First-principles data

We ran DFT (r2SCAN) on AgNi3AuSn (R3m) and found that its heat of formation is 0.14 eV atom⁻¹.
When GeSiO4 (P2221) is calculated with r2SCAN+rVV10, the heat of formation is -2.39 eV atom⁻¹.
When tetragonal PbSr3S4 (P4/mmm, tetragonal) is calculated with rSCAN, the heat of formation is -2.01 eV atom⁻¹.
We ran DFT (LDA) on trigonal Pt3Zn2Sb (P-3m1, trigonal) and found that its heat of formation is -0.32 eV atom⁻¹.
When rhombohedral KIrS2 (R-3m, rhombohedral) is calculated with SCAN (remark: doubtful: it includes the strain energy of another functional's geometry), the heat of formation is -0.53 eV atom⁻¹.
We ran PET-OMat-S (machine-learned potential) on orthorhombic Y4GaAs5 (Imm2, orthorhombic) and found that its heat of formation is -0.83 eV atom⁻¹.
When tetragonal RuPt4 (I4/m, tetragonal) is calculated with TM (remark: doubtful: it includes the strain energy of another functional's geometry), the heat of formation is 0.00 eV atom⁻¹.
When tetragonal K2BeGeTe4 (I-4, tetragonal) is calculated with PET-OMat-S (machine-learned potential), the heat of formation is -0.56 eV atom⁻¹.
When LaYMo2N6 (Amm2) is calculated with rVV10 (remark: doubtful: it includes the strain energy of another functional's geometry), the heat of formation is -1.02 eV atom⁻¹.
We ran PBEsol+D3(BJ) on tetragonal Li2HgTe2 (I4/mmm, tetragonal) and found that its heat of formation is -0.45 eV atom⁻¹.
When rhombohedral Na3PS3 (R3m, rhombohedral) is calculated with hybrid DFT (HSE06), the heat of formation is -0.91 eV atom⁻¹.
When Pb4ZnS3Se2 (I4mm) is calculated with DFT (LDA), the heat of formation is -0.51 eV atom⁻¹.
When rhombohedral In2LuAlS6 (R3, rhombohedral) is calculated with MACE-MPA-0 (machine-learned potential), the heat of formation is -1.00 eV atom⁻¹.
When tetragonal La5YAu4Ag2 (I4mm, tetragonal) is calculated with OFR2 (remark: doubtful: it includes the strain energy of another functional's geometry), the heat of formation is -0.62 eV atom⁻¹.
When orthorhombic SrLaCu (Cmcm, orthorhombic) is calculated with DFT (PBEsol), the heat of formation is -0.04 eV atom⁻¹.
We ran DFT (LDA) on tetragonal Ti2TaBi (P4/mmm, tetragonal) and found that its heat of formation is -0.15 eV atom⁻¹.
When orthorhombic Cs2GeP2 (Ibam, orthorhombic) is calculated with DFT (LDA), the heat of formation is -0.45 eV atom⁻¹.
When rhombohedral YBr3 (R-3, rhombohedral) is calculated with r2SCAN+D3(BJ), the heat of formation is -2.37 eV atom⁻¹. Experiment gives it a formation enthalpy of -845.6 kJ/mol (298 K, solution calorimetry in 4 N HX).
When monoclinic SiSSe (P21/c, monoclinic) is calculated with BEEF-vdW, the heat of formation is -0.58 eV atom⁻¹.
When SnMoS3Te (P3m1) is calculated with revTPSS (remark: doubtful: it includes the strain energy of another functional's geometry), the heat of formation is -0.33 eV atom⁻¹.
When monoclinic SrCa5Se6 (C2/m, monoclinic) is calculated with optB88-vdW (remark: doubtful: it includes the strain energy of another functional's geometry), the heat of formation is -2.18 eV atom⁻¹.
We ran vdW-DF on Ag2Cu3Al2 (C2/m) and found that its heat of formation is -0.08 eV atom⁻¹.
We ran DFT (PBEsol) on YPt5 (F-43m) and found that its heat of formation is -0.59 eV atom⁻¹.
We ran DFT (r2SCAN) on monoclinic LaBiO2Se (P21/m, monoclinic) and found that its heat of formation is -2.20 eV atom⁻¹.
When monoclinic Li2NaInI4 (P2/m, monoclinic) is calculated with DFT (r2SCAN), the heat of formation is -1.27 eV atom⁻¹.
When hexagonal Ba5SrB2P2O6 (P-6m2, hexagonal) is calculated with PBEsol+D3(BJ) (remark: doubtful: it includes the strain energy of another functional's geometry), the heat of formation is -2.35 eV atom⁻¹.
We ran hybrid DFT (HSE06) on tetragonal Cd2PbZnSe4 (I-42m, tetragonal) and found that its heat of formation is -0.67 eV atom⁻¹.
When orthorhombic Pb3Ge3Si2 (Pmm2, orthorhombic) is calculated with DFT (r2SCAN), the heat of formation is 0.27 eV atom⁻¹.
When rhombohedral Ca4N2HI (R-3m, rhombohedral) is calculated with DFT (LDA) (remark: doubtful: it includes the strain energy of another functional's geometry), the heat of formation is -1.29 eV atom⁻¹.
We ran PET-OMAD-S+D3(BJ) (machine-learned potential) on monoclinic GaBr2I (C2/m, monoclinic) and found that its heat of formation is -0.94 eV atom⁻¹.
We ran MACE-MPA-0 (machine-learned potential) on trigonal Ba3O2Se (P-3m1, trigonal) and found that its heat of formation is -2.32 eV atom⁻¹.
We ran DFT (LDA) on tetragonal ZrGaTl2 (I4/mmm, tetragonal) and found that its heat of formation is -0.18 eV atom⁻¹.